TaYN₂O (space group Ima2) by PBEsol -> formation energy -2.06 eV per atom
SnCa₆SiO₂ (space group P4/mmm) by SG4 -> lowest Γ-point phonon frequency excluding acoustic modes (imaginary reported as negative) 56.25 cm^-1
B19 TiPd (space group Pmma), -3.6% uniaxial strain along [100] by r2SCAN -> cell volume per atom 15.3 Å³/atom; vs experimental value: unstrained TiPd (Pm-3m): volume 16.08 Å³/atom (diffraction)
C₃H₆MoN₂O₆ (space group P2₁/m), at 4.5 GPa by evGW0@r²SCAN -> calculated electronic band gap 5.45 eV
Zn₄Mg₄S₇Se (space group P3m1), under biaxial strain of +1.5% in the (101̄0) plane by TASK -> calculated electronic band gap 3.56 eV
Ba₂SiS₄ (space group Ama2) by SevenNet-0 (machine-learned potential) -> cell volume per atom 29.1 Å³/atom
CuS₂TaO₇ (space group Cmcm) by r²SCAN+D3(BJ) -> absorption edge at α = 10 μm⁻¹ 4.203 eV, power reflection coefficient at 589 nm 13.92 %, index of refraction n for 589 nm light 2.167, imaginary part of the refractive index at 589 nm 0.199, index of refraction n for 193 nm light 1.755, imaginary part of the refractive index at 193 nm 0.875
C28H16N2 (space group C2/c), at 4.5 GPa by rVV10 -> calculated direct gap Eg,dir 1.389 eV